rev-vdW-DF2 predicts that monoclinic CdGe$_2$O$_2$Cl$_2$ (space group C2/m) has a volume of 19.3 Å³ per atom.

BLYP gives tetragonal NaHg$_2$GaS$_4$ (space group I$\bar{4}$2m) a volume of 27.0 Å³ per atom.

HSE06 predicts that SrAg6Si2 (space group P4/mmm) has a volume of 19.3 Å³ per atom.

r²SCAN predicts that monoclinic AgYS$_2$O$_8$ (space group C2/m) has a volume of 14.8 Å³ per atom.

MACE-MPA-0 (machine-learned potential) gives monoclinic Ba$_2$CaTaO$_6$ (space group C2/m) a volume of 15.9 Å³ per atom.

GGA-PBEsol predicts that orthorhombic Ag$_2$CuF$_4$ (space group Cmce) (ε$_{biax}$ = +1% in the (001) plane) has a volume of 15.2 Å³ per atom.

GGA-PBEsol gives Te (space group R-3) (at 1 GPa) a volume of 31.7 Å³ per atom. Experiment gives Te (P3121) at ambient pressure a volume of 34.00 Å³/atom (diffraction).

PET-OMAD-S+D3(BJ) (machine-learned potential) gives BiSbS4 (space group P-1) a volume of 21.4 Å³ per atom.

GGA-PBEsol gives Nb2Ti3V4 (space group P-3m1) (-1% biaxial strain in the (0001) plane) a volume of 15.0 Å³ per atom.

MACE-MPA-0 (machine-learned potential) gives tetragonal GdNi$_2$P$_2$ (space group I4/mmm) (under uniaxial strain of +0.8% in the [100] direction) a volume of 14.4 Å³ per atom.

r²SCAN predicts that cubic BaZrO3 (space group Pm-3m) has a volume of 14.9 Å³ per atom. Experimentally, it has a volume of 14.73 Å³/atom (diffraction).

SOGGA gives rhombohedral Na$_4$ZnP$_2$ (space group R$\bar{3}$m) a volume of 24.4 Å³ per atom.

r²SCAN predicts that hcp Ru (space group P63/mmc) has a volume of 13.6 Å³ per atom. In the lab, it shows a volume of 13.57 Å³/atom (diffraction).

r²SCAN predicts that TiNb4N5 (space group C2/m) has a volume of 10.5 Å³ per atom.

r²SCAN gives BeCdHgSe3 (space group P3m1) a volume of 25.1 Å³ per atom.

rVV10 predicts that CdAsI (space group P21/m) (-3% biaxial strain in the (001) plane) has a volume of 33.9 Å³ per atom.